DFT results

| formula | symmetry | case | method | remark | calculated E$_{gap}$ [eV] | experimental value |
|---|---|---|---|---|---|---|
| Ba2Al2O5 | P4/mmm | - | DSH | - | 3.96 | - |
| SiBi4Te7 | P-3m1 | +0.75% biaxial strain in the (0001) plane | HSE06 hybrid DFT | - | 0.87 | - |
| Fe$_{4}$O$_{5}$ (iron oxide) | Cmcm | - | r2SCAN meta-GGA | not the ground state | 0.00 | - |
| FeMnS$_{3}$ (iron manganese sulfide) | P2$_{1}$/m | - | HSE06 hybrid DFT | - | 0.00 | - |
| TlNiAlF$_{6}$ (thallium nickel aluminum fluoride) | P312 | - | optB88-vdW | - | 1.66 | - |
| Y$_{8}$ON | C2 | +3% biaxial strain in (010), no Poisson relaxation | MS1 | - | 0.00 | - |
| Hf$_{2}$NbNi$_{4}$Ge$_{4}$ (hafnium niobium nickel germanide) | Immm | - | HISS | - | 0.00 | - |
| CaPbTe$_{2}$ (calcium lead telluride) | P4/mmm | - | WC | - | 0.91 | - |
| CaIrFeP$_{2}$ (calcium iridium iron phosphide) | I$\bar{4}$m2 | - | vdW-DF2 | doubtful: it relaxed to a cell whose proportions differ from the given one's by over 8% | 0.00 | - |
| Al-Ag compound AlAg$_{3}$ | Pm$\bar{3}$m | - | r2SCAN meta-GGA | - | 0.00 | - |
| Mn4Co3Ni | Amm2 | - | HSE06 hybrid DFT | - | 0.00 | - |
| Zn3SnCd6S2Te8 | P1 | - | HSE06 hybrid DFT | - | 1.18 | - |
| In$_{2}$S$_{2}$Se | R$\bar{3}$m | - | optB88-vdW | doubtful: the gap is so narrow that the bands may be crossed or inverted | 0.10 | - |
| Nb-Pt-Pd compound Nb$_{2}$PtPd$_{3}$ | Pmm2 | +0.75% (100) biaxial strain | DFT (PBEsol) | - | 0.00 | - |
| C$_{34}$H$_{42}$N$_{6}$NiS$_{4}$ | P$\bar{1}$ | - | rev-vdW-DF2 | - | 0.52 | - |
| Sn3Pb3STe5 | Cm | -0.8% biaxial strain in the (001) plane | HSE06 hybrid DFT | - | 0.59 | - |
| Nb$_{2}$Co$_{2}$SiGe | P$\bar{4}$m2 | uniaxial [001] strain of +2.4% | WC | - | 0.90 | - |
| CaGaAsO | P6$_{3}$mc | +1.5% shear, axes [0001] and [1$\bar{1}$00] | r2SCAN meta-GGA | - | 2.10 | - |
| Zn$_{2}$GeO$_{4}$ | I$\bar{4}$2d | under 2.5 GPa pressure | EV93 | - | 2.57 | Zn2GeO4 (R-3) at ambient pressure: band gap = 4.68 eV |
| Mg$_{2}$MnIBr$_{5}$ | Cm | AFM stacking of FM (001) layers | HSE06 hybrid DFT | - | 4.63 | - |
| Ti-Zn-Al compound TiZnAl | P6$_{3}$/mmc | uniaxial [1$\bar{1}$00] strain of +2% | BLYP | - | 0.00 | - |
| K$_{2}$NaZrOF$_{5}$ | I4mm | - | LDA+U | - | 4.83 | - |
| Cu$_{2}$MnSnS$_{4}$ (copper manganese tin sulfide) | Fmm2 | - | HISS | - | 2.10 | Cu2MnSnS4 (stannite, I-42m): band gap = 1.59 eV (direct) |
| HfZrMo$_{4}$O$_{16}$ (hafnium zirconium molybdenum oxide) | C2/m | uniaxial [100] strain of +3% | HSE06 hybrid DFT | - | 4.39 | - |
| tetrabasic lead sulfate (Pb$_{5}$SO$_{8}$) | - | -2% (001) biaxial strain | DFT (PBEsol) | - | 2.33 | - |
| Ru-Co-Ag-Al compound Ru$_{3}$CoAgAl$_{4}$ | Fmm2 | - | PBEsol+DMFT | - | 0.00 | - |
| Bi2Se3 | C2/m | - | DFT-LDA | - | 0.33 | Bi2Se3 (phase not stated): band gap = 0.3 eV (bulk, approximate) |
| Ba-Sn-Bi compound BaSnBi$_{2}$ | Cmcm | - | HSE06 hybrid DFT | - | 0.00 | - |
| Sb$_{2}$S$_{3}$ | P2$_{1}$/m | - | DD-r2SCANH | - | 1.58 | Sb2S3 (orthorhombic stibnite, Pnma): band gap = 1.7 eV (single crystal, optical absorption) |
| AuSn$_{4}$InSb$_{4}$ (gold tin indium antimonide) | P2 | under 3 GPa pressure | WC | - | 0.00 | - |
| TiVSn$_{2}$S$_{8}$ (titanium vanadium tin sulfide) | P$\bar{3}$m1 | - | HSE06+D3(BJ) | doubtful | 0.34 | - |
| NaAg$_{2}$PS$_{4}$ | I$\bar{4}$2m | - | HSE06@PBE | - | 2.74 | - |